DFT results

Crystal & Symmetry & Case & experiment & Method & Result \\
\hline
YAgIn$_5$ & P4/mmm & - & - & DFT (LDA) & electronic density of states near the Fermi level (within about 0.2 eV) 0.428 states/eV per atom \\
orthorhombic tridymite (silica) & C222$_1$ & +2% biaxial strain in the (100) plane & unstrained SiO2 (C2221): volume 15.08 Å³/atom (diffraction) & rigid-ion Morse (force field) & volume 15.9 A^3/atom \\